Benchmark for CsAgF3 (I4/mcm)

### Highest zone-center phonon (calculated without LO-TO splitting)
| source | value | notes |
|---|---|---|
| r²SCAN | 435 cm⁻¹ | calculated |
| PBEsol+U | 426 cm⁻¹ | calculated |
| expt. | 477 cm⁻¹ | tetragonal distorted perovskite, powder, 300 K, Raman |

### Lattice constant a
| source | value | notes |
|---|---|---|
| r²SCAN | 6.334 Å | calculated |
| PBEsol | 6.283 Å | calculated |
| expt. | 6.489 Å | powder, X-ray diffraction |

### Volume
| source | value | notes |
|---|---|---|
| SevenNet-0 (machine-learned potential) | 19.03 Å³/atom | calculated |
| r²SCAN | 17.55 Å³/atom | calculated |
| vdW-DF-cx | 17.39 Å³/atom | calculated |
| PBE | 18.95 Å³/atom | calculated |
| WC | 17.26 Å³/atom | calculated |
| r2SCAN+rVV10 | 17.39 Å³/atom | calculated |
| SevenNet-l3i5 (machine-learned potential) | 19.01 Å³/atom | calculated |
| CHGNet 0.3.0 (machine-learned potential) | 19.76 Å³/atom | calculated |
| PBEsol | 17.21 Å³/atom | calculated |
| LDA | 16.33 Å³/atom | calculated |
| PET-OMat-S (machine-learned potential) | 18.96 Å³/atom | calculated |
| expt. | 17.94 Å³/atom | diffraction |

### Lattice constant c
| source | value | notes |
|---|---|---|
| PBEsol | 8.688 Å | calculated |
| r²SCAN | 8.721 Å | calculated |
| expt. | 8.52 Å | powder, X-ray diffraction |